Computed values

## Ca2CuZn3Ga4 in P-4m2
DFT-r2SCAN results
occupation n_3d per Cu atom: 9.7
occupied Cu 3d band centre relative to EF: -3.13 eV
occupation n_3d per Zn atom: 9.9
occupied Zn 3d band centre relative to EF: -7.59 eV
occupation n_4s per Ga atom: 1.5
occupied Ga 4s band centre relative to EF: -6.35 eV

## cubic K2LaO6Pu in Fm-3m
DFT-r2SCAN results
magnitude of ms(Pu) with SOC: 1.08 Bohr magnetons

## cubic GaMnPdRu in F-43m
DFT-r2SCAN results
small-sphere absorption in water over the 400–700 nm range: 12 μm²/μm³
small-sphere absorption in water over the 700–1350 nm range: 5.6 μm²/μm³

## K4Cr3Cl10 in I4/mmm
r²SCAN+U+rVV10 results
charge-current spin polarization Pj: 100 %

## monoclinic MnO16P4Sb3 in Pm
r²SCAN+U results
occupation n_3p per P atom: 1.1
occupied P 3p band centre relative to EF: -6.35 eV
occupation n_2p per O atom: 5.0
occupied O 2p band centre relative to EF: -4.23 eV

## triclinic ThV2O7·2H2O in P-1
DFT-r2SCAN results
average volume per atom: 12 Å^3/atom
expt.: volume 11.82 Å³/atom (296 K, diffraction)

## hexagonal AlLa2Ru in P6_3cm
DFT-r2SCAN results
electric field gradient (EFG) Vzz at ruthenium nuclei: 22.2 ×10²¹ V/m²
EFG asymmetry parameter η at the Ru site: 0.12
magnitude of CQ(Ru): 247 MHz
highest Ru NQR frequency: 73.8 MHz

## monoclinic HHoO5S in P2_1/c
DFT-r2SCAN results
energy separation between the two highest valence bands: 0.00 eV

## hexagonal MgN3Ta2 in P6_3/mcm
DFT-r2SCAN results
450 nm reflectance: 43 %
550 nm reflectance: 44 %
633 nm reflectance: 46 %
650 nm reflectance: 46 %

## orthorhombic Br4RbTl3 in Cmmm
r²SCAN+rVV10 results
density of states effective mass for electrons: 0.65 m_e
NC (300 K): 1.3e+19 cm⁻³
energy separation to the next conduction band: 0.28 eV
mh: 0.45 m_e
density-of-states mass md* for holes: 0.68 m_e
valence-band effective DOS at room temperature: 1.4e+19 cm⁻³

## chalcopyrite As2SnZn
r²SCAN+rVV10 shifted to the HSE06 gap results
computed E_onset − Eg: 0.06 eV
absorption threshold for vertical transitions at α = 10 μm⁻¹: 2.02 eV
direct contribution to the absorption coefficient at 589 nm: 12 per μm
ideal solar cell efficiency η (thickness L = 0.5 μm, direct absorption): 23.4 %

## hexagonal AgPtZn6 in P-6m2
DFT-r2SCAN results
mean Bader charge on platinum atoms: -1.09 e
mean Bader charge on silver atoms: -0.41 e
mean Bader charge on zinc atoms: 0.25 e

## rhombohedral B2Br8LiRb in R-3
r²SCAN + spin-orbit coupling results
valence-band spin splitting: 0.00 meV
coefficient α of the SOC-induced valence-band spin splitting: 0.00 eV Å
spin splitting of the conduction band: 0.00 meV
k-linear conduction-band spin-splitting coefficient: 0.00 eV Å

## Cs2PbBrCl3 in I4mm
r²SCAN shifted to the HSE06 gap + spin-orbit coupling results
long-wavelength limit of the optical refractive index n∞: 1.84
high-frequency dielectric constant: 3.39
n(589 nm): 1.98
Δn(λ → ∞): 0.028
Δn at 589 nm: 0.120
absorption threshold for vertical transitions at α = 1 μm⁻¹: 2.35 eV

## monoclinic Au4InSb in P2/c
DFT-r2SCAN results
absorptive part of the interband relative permittivity at 0.5 eV: 110
absorptive part of the interband relative permittivity at 0.75 eV: 76
absorptive part of the interband relative permittivity at 1 eV: 59
absorptive part of the interband relative permittivity at 1.25 eV: 43
absorptive part of the interband relative permittivity at 1.5 eV: 35
absorptive part of the interband relative permittivity at 2 eV: 18

## monoclinic Cl2I4K2Re in C2/m
DFT-HSE06 results
computed bandgap: 2.2 eV

## monoclinic Ag2Br6CaCs2 in C2/m
r²SCAN+rVV10 results
density of states effective mass for electrons: 0.40 m_e
NC (300 K): 6.3e+18 cm⁻³
energy separation to the next conduction band: 1.29 eV
mh: 1.3 m_e
density-of-states mass md* for holes: 1.8 m_e
valence-band effective DOS at room temperature: 5.8e+19 cm⁻³

## TlAgFeBr4 in I-4
r²SCAN+U+rVV10 results
magnetization: 0.20 T

## tetragonal AsMgNaO4 in I-4
r²SCAN shifted to the HSE06 gap results
absorption threshold for vertical transitions at α = 1 μm⁻¹: 6.41 eV
computed E_onset − Eg: 0.57 eV
absorption threshold for vertical transitions at α = 10 μm⁻¹: 6.79 eV
direct contribution to the absorption coefficient at 589 nm: 0.00 per μm
ideal solar cell efficiency η (thickness L = 0.5 μm, direct absorption): 0.0 %

## monoclinic AgKSe3Zr in P2_1/m
r²SCAN + spin-orbit coupling results
r2SCAN Eg w/ SOC: 0.69 eV

## NiGaCr4Se8 in F-43m
DFT-r2SCAN results
bulk modulus B0: 76 GPa

## trigonal CNSc4Sn2 in P-3m1
DFT-r2SCAN results
small-sphere absorption in water over the 400–700 nm range: 18 μm²/μm³
small-sphere absorption in water over the 700–1350 nm range: 5.0 μm²/μm³

## tetragonal AlFeO4Sr in I-4
r²SCAN+U results
occupation n_3d per Fe atom: 5.7
centroid of the occupied Fe 3d PDOS (E_VBM = 0): -4.97 eV
occupation n_3p per Al atom: 0.7
centroid of the occupied Al 3p PDOS (E_VBM = 0): -3.17 eV
occupation n_2p per O atom: 5.2
centroid of the occupied O 2p PDOS (E_VBM = 0): -2.28 eV

## tetragonal Ge3Ni12Zn in P4/mmm
DFT-r2SCAN results
electric field gradient (EFG) Vzz at zinc nuclei: 0.33 ×10²¹ V/m²
EFG asymmetry parameter η at the Zn site: 0.00
magnitude of CQ(Zn): 0.969 MHz
highest Zn NQR frequency: 0.291 MHz

## Rh5Pt6Zn in Immm
DFT-r2SCAN results
unscreened plasma frequency: 4.22 eV
root mean square (RMS) electron velocity on the Fermi surface: 2.88 ×10⁵ m/s
interconnect figure of merit ρλ: 9.14 ×10⁻¹⁶ Ω m²
ωp,min: 3.76 eV
ωp,max: 4.46 eV
ρλ product along the best axis: 8.25 ×10⁻¹⁶ Ω m²

## monoclinic BrCsF2Tl2 in P2_1/m
r²SCAN+rVV10 results
average volume per atom: 29 Å^3/atom

## orthorhombic Mn5Pt6Sc in Cmmm
DFT-r2SCAN results
resistivity × MFP, worst axis: 64.2 ×10⁻¹⁶ Ω m²

## PtAuIn4 in P4/mmm
DFT-r2SCAN results
unscreened plasma frequency: 7.46 eV
root mean square (RMS) electron velocity on the Fermi surface: 12.1 ×10⁵ m/s
interconnect figure of merit ρλ: 11.0 ×10⁻¹⁶ Ω m²
ωp,min: 7.22 eV
ωp,max: 7.57 eV
ρλ product along the best axis: 10.7 ×10⁻¹⁶ Ω m²

## trigonal BaCaCu2P2 in P-3m1
DFT-r2SCAN results
real part of the dielectric function at 633 nm: 13
imaginary part of the relative permittivity at 633 nm: 8.9

## tetragonal As3La2Pt4Zn in P-4m2
DFT-r2SCAN results
unscreened plasma frequency: 3.76 eV
root mean square (RMS) electron velocity on the Fermi surface: 4.99 ×10⁵ m/s
interconnect figure of merit ρλ: 18.3 ×10⁻¹⁶ Ω m²
ωp,min: 3.18 eV
ωp,max: 4.01 eV
ρλ product along the best axis: 15.7 ×10⁻¹⁶ Ω m²

## monoclinic Au5Pt3 in P2/m
DFT-r2SCAN results
absorptive part of the interband relative permittivity at 3 eV: 8.9
absorptive part of the interband relative permittivity at 5 eV: 5.8

## orthorhombic C11H16O3 in C222_1
r²SCAN + spin-orbit coupling results
valence-band spin splitting: 1 meV
spin splitting of the conduction band: 1 meV